Calculated properties

Crystal	Symmetry	System	Theory	Remark	Result	experiment
Zr2Ag	Immm	-	r2SCAN	-	volume 21 Å³/atom	Zr2Ag (I4/mmm): volume = 21.08 Å³/atom (diffraction)
Pt2AgAu5	I4/mmm	-2% uniaxial deformation along [110]	r2SCAN	-	mean transverse strain 0.932 %	-
Fr2AsOCl3F2	Cm	-	PBEsol	-	energy of formation -1.7 eV/atom	-
TiMo3Si2C6	P3m1	+0.75% uniaxial strain along [0001]	HSE06	-	density of states within about 0.4 eV of the Fermi level 0.304 states/eV per atom; energy relative to the unstrained cell 0.708 meV/atom; uniaxial stress, positive in tension 2.430 GPa	-
Y4Cu2LiAgC2	I4/mmm	-	rSCAN	doubtful: it includes the strain energy of another functional's geometry	energy of mixing from Y2CuAgC and Y2CuLiC in the P4/mmm structure -5.111 meV/atom	-
zincblende boron phosphide	-	strained +1.5% in shear between [110] and [001]	r2SCAN	-	energy relative to the unstrained cell 1.617 meV/atom; shear stress 2.960 GPa	-
MgSc2Ru	P4/mmm	on the lattice of MgSc2Zr	PBEsol	without LO-TO splitting	top optical phonon 264 cm-1	-
K2MnCl5Br	I4mm	-	r2SCAN	without LO-TO splitting	top optical phonon 349 cm-1	-
NaAgHgGeSSe3	P1	-	PBEsol	-	shear modulus (Hill average) 10.67 GPa; Young's modulus (Hill average) 28.66 GPa; highest zone-centre vibration of the computed cell 357.1 cm⁻¹; Poisson's ratio (Hill average) 0.343; longitudinal speed of sound in a polycrystal 2.874 km/s; transverse speed of sound in a polycrystal 1.404 km/s	-
SnTeSe4	C2/m	-	SCAN+rVV10	-	calculated smallest direct gap 0.695 eV	-
YScAg	I4mm	-	SevenNet-l3i5 (machine-learned potential)	-	elastic constant C44 24.47 GPa; Poisson's ratio (Hill average) 0.318; longitudinal speed of sound in a polycrystal 3.525 km/s; transverse speed of sound in a polycrystal 1.821 km/s; elastic Debye temperature 208.5 K	-
Y2Ge2O7	C2/m	-	MS1	-	energy of formation -2.8 eV/atom	-
Hf2Ti2O	P4/mmm	-1% uniaxial deformation along [110]	PET-OMAD-S (machine-learned potential)	without LO-TO splitting	top optical phonon 509 cm-1	-
HgF (mercurous fluoride)	I4/mmm	-	HSE06+D3	-	lattice constant a 3.743 Å; lattice constant c 10.95 Å; density 9.503 g/cm³	a = 3.67, c = 10.9 Å (D3_1 type), density = 8.73 g/cm³ (288 K)
AlSc2In	Pmmm	-	HSE06	without LO-TO splitting	top optical phonon 263 cm-1	-
BaPb2V6O18	C2	-	HISS	-	calculated smallest direct gap 4.767 eV	-